Simulation summary

crystal  method  volume [Å3/atom]  measured
AuCu3-type Ga₃Sc  PBEsol  16.6  volume 17.17 Å³/atom (diffraction)